Q: What does r2SCAN-L give for tetragonal Al₃BN₂P₂ (P4̄m2)?
A: The atomic volume is 13 A^3/atom.

Q: What does AM05 give for velikite (SnHgCu₂S₄)?
A: The atomic volume is 21 A^3/atom.

Q: What does r2SCAN+D3(BJ) give for tetragonal PtBaSi₃ (I4mm)?
A: The atomic volume is 19 A^3/atom.

Experimentally, Ta2C (P-3m1) has a volume of 13.77 Å³/atom (293 K, diffraction).
Task: estimate the SOGGA11 result for Ta2C (P-31m).
Answer: atomic volume 14 A^3/atom